Formula	Space group	System	Method	Remark	Calculated band gap [eV]	lab value
TiSiTa2C4	P2/m	with the lattice vectors of TiAlTa2C4	HSE06	-	0.00	-
SnIr7	Fm-3m	-	SCAN	-	0.00	-
AlInSc4N6	Amm2	-	HSE06	-	1.68	-
CuSbSe	Pmn21	-	WC	-	0.00	-
Zn2SeS	P-4m2	-	vdW-DF3-opt2	-	1.42	-
KCuH2	C2/m	-	M06	-	3.21	-
InNb3	Pm-3n	+1% isotropic strain within the (110) plane	r²SCAN	-	0.00	unstrained InNb3 (Pm-3n): band gap 0 eV (a metal, no gap)
PtSnS2Se2	P-3m1	-	HSE06	-	0.81	-
GaIn4P2Sb3	R3m	-	HISS	-	0.38	-
CoGa	P213	-	HSE06	-	0.00	-
NbFeF6	Fm-3m	+0.5% isotropic strain within the (001) plane	r²SCAN	-	0.00	-
RuCa4	Pm-3m	-	HISS	-	0.00	-
Ni3IrLu2	R-3m	-	HSE06	-	0.00	-
Ag2Ga2STe3	C2	-	HSE06	-	1.37	-
SnCu2MgTe4	I-42m	-	HSE06	-	0.98	-
Sc4As3S	Cmmm	-	HSE06	-	0.00	-
rock-salt CdS	Fm-3m	+1% biaxial strain in the (110) plane, other dimensions held	HISS	-	1.63	unstrained CdS (wurtzite, P63mc): band gap 2.42 eV (at Γ)
ReNCl4	I4	-	HISS	-	2.36	-
La3YAg4Te8	P1	-	HSE06	-	1.52	-
In2Al2PAs3	P3m1	-1.2% biaxial strain in the (10-10) plane	HSE06	-	1.63	-
NiVLa2O6	R-3	-	r²SCAN	not the ground state	0.61	-
Ag3Cd2	Immm	uniaxial strain ∥ [001]: -3%	r²SCAN+D3(BJ)	-	0.00	-
TiNb3C2Ge2	P3m1	-	HSE03	-	0.00	-
Li4OBr2	I4/mmm	uniaxial strain ∥ [110]: +2.25%	HSE06	-	5.97	-